DFT results

1. N4NbTiZr2 (Pmm2): GGA-PBEsol near-Fermi-level density of states (DOS, window half-width ≈ 0.2 eV) 0.399 states/eV per atom, arithmetic mean of the Voigt and Reuss shear moduli 149.9 GPa, E_Hill 382.8 GPa, Poisson's ratio (Voigt–Reuss–Hill average) 0.277, longitudinal sound velocity vl (polycrystalline) 8.165 km s⁻¹, transverse elastic wave velocity in the polycrystal 4.537 km s⁻¹
2. BeCl3Rb (Cmc21): HSE06 hybrid DFT calculated energy band gap 6.70 eV
3. Ag2CaCd2 (I4/mmm): r2SCAN meta-GGA ρλ along the c-axis 10.28 10⁻¹⁶ Ω m²
4. scheelite-type LuVO4 (I41/a), +1% biaxial strain in the (110) plane: r2SCAN meta-GGA wavenumber of the lowest-lying optical phonon at the Brillouin zone centre (negative if imaginary) 108.8 cm^-1, mean clamped-ion dielectric constant 4.810, n∞ (orientational average) 2.193
5. N2OTi2 (I4/mmm): DFT-LDA formation energy -2.27 eV atom⁻¹
6. SnPb3STe2Se (Pm): optB88-vdW (remark: doubtful: it includes the strain energy of another functional's geometry) formation energy -0.48 eV atom⁻¹
7. CdPbSe4Sn2 (Pmmm), [100]–[010] shear strain: +3.38%: SevenNet-0 (machine-learned potential) wavenumber of the lowest-lying optical phonon at the Brillouin zone centre (negative if imaginary) -57.89 cm^-1
8. AgGaSSe (I212121), same cell size and shape as AgInSSe: evGW0@PBEsol calculated energy band gap 1.19 eV; vs lab value: AgGaSSe (alloy, I-42d): band gap 2.33 eV (nanostructure, UV-vis absorption edge extrapolation)
9. LaCu4In (F-43m), -2% biaxial strain in the (001) plane: GGA-PBEsol (remark: without LO-TO splitting) highest-frequency Γ mode without LO–TO splitting 240 cm^-1
10. CdKRbSe4Zn2 (Cm): GGA-PBEsol ΘD (elastic) 187.2 K
11. BaCoIn3 (Pm-3m), same cell size and shape as BaRuIn3: HSE06 hybrid DFT calculated energy band gap 0.00 eV
12. half-Heusler GePdZr: MS2 (remark: doubtful: the cell isn't fully relaxed) volume 19.0 Å³/atom
13. spinel CdIn2O4 (Fd-3m), +1% strain applied along the [001] axis: HSE06 hybrid DFT mass per unit volume 6.935 g/cc, average distance from each atom to its closest neighbor 2.183 Å, smallest first-neighbour distance of cadmium 2.203 Å, longest Cd bond length in the first coordination shell 2.203 Å, mean ε_trans -0.391 %; vs lab value: unstrained CdIn2O4 (spinel, Fd-3m): density 6.92 g/cm³ (powder)
14. Au2MgY (Fm-3m): HISS near-Fermi-level density of states (DOS, window half-width ≈ 0.2 eV) 0.482 states/eV per atom, average Fermi velocity 8.746 10⁵ m/s
15. CuInSn (F-43m): GGA-PBEsol (remark: without LO-TO splitting) highest-frequency Γ mode without LO–TO splitting 151 cm^-1
16. Al4InN2P3 (R3m), +3% (10-10) biaxial strain: GGA-PBEsol volume 17.8 Å³/atom
17. Al3As2Sb (P63mc): TASK mh* (harmonic average over directions) 0.325 m₀
18. Be2Ge2P3Sb (C2): r2SCAN meta-GGA wavenumber of the lowest-lying optical phonon at the Brillouin zone centre (negative if imaginary) 114.2 cm^-1
19. AlPd2Ta (P4/mmm): GGA-PBEsol formation energy -0.61 eV atom⁻¹
20. AuCuPd2 (P4/mmm): HSE06 hybrid DFT (remark: doubtful: it relaxed to a cell whose proportions differ from the given one's by over 8%) volume 14.9 Å³/atom
21. ORb2Se2Zn2 (C2/m), -1% strain applied along the [100] axis: GGA-PBEsol wavenumber of the lowest-lying optical phonon at the Brillouin zone centre (negative if imaginary) 68.31 cm^-1, mean clamped-ion dielectric constant 4.916, n∞ (orientational average) 2.217
22. Ni2RhSn (P4/mmm): HSE06 hybrid DFT volume 13.7 Å³/atom
23. AgAl2LiSe4 (I-42m): GGA-PBEsol (remark: doubtful) mh* (harmonic average over directions) 0.859 m₀
24. La6O2Ti3 (I4/mmm): GGA-PBEsol C33 51.84 GPa, C44 14.08 GPa, Poisson's ratio (Voigt–Reuss–Hill average) 0.238, longitudinal sound velocity vl (polycrystalline) 3.134 km s⁻¹, transverse elastic wave velocity in the polycrystal 1.838 km s⁻¹, ΘD (elastic) 208.7 K
25. NaSbOCl4 (C2/m): SevenNet-0+D3(BJ) (machine-learned potential) arithmetic mean of the Voigt and Reuss shear moduli 11.78 GPa, E_Hill 30.33 GPa, Poisson's ratio (Voigt–Reuss–Hill average) 0.288
26. RuZn3 (P63/mmc): r2SCAN meta-GGA ρ(300 K) 24.4 uOhm cm
27. CNbRuZr (P-6m2): HISS near-Fermi-level density of states (DOS, window half-width ≈ 0.2 eV) 0.446 states/eV per atom
28. MgZnS2 (P-4m2), +1% biaxial strain in the (001) plane: r2SCAN meta-GGA cell length a 3.935 Å, c-axis length 5.467 Å, mass per unit volume 3.017 g/cc, average distance from each atom to its closest neighbor 2.378 Å, smallest first-neighbour distance of zinc 2.359 Å, longest Zn bond length in the first coordination shell 2.359 Å
29. LaIrH6 (R-3m), -2.4% biaxial strain in the (11-20) plane: r2SCAN meta-GGA (11-20) out-of-plane strain 1.431 %
30. AlB2As3 (I-4m2), at 7.5 GPa: GGA-PBEsol wavenumber of the lowest-lying optical phonon at the Brillouin zone centre (negative if imaginary) 87.76 cm^-1
31. IrRu3Sc2 (R-3m): HSE06 hybrid DFT bulk modulus K 218 GPa
32. ordered Ba0.5Sr0.5ZnIn (P-3m1): HSE12 volume 29.4 Å³/atom